First-principles data

Within RS-DDH, a carbon substitutional on oxygen (4-fold site) in antiferrodistortive strontium titanium oxide (site fraction 1/24) is found to have a calculated largest gap near E<sub>F</sub> of 2.482 eV, a calculated energy gap between occupied and unoccupied states of 2.482 eV, a cell spin magnetic moment of 2 μB and a maximum local spin moment of 1.069 μB. Experimentally, undoped SrTiO3 (perovskite, I4/mcm) has a band gap of 3.22 eV (single crystal, 8 K, photoluminescence).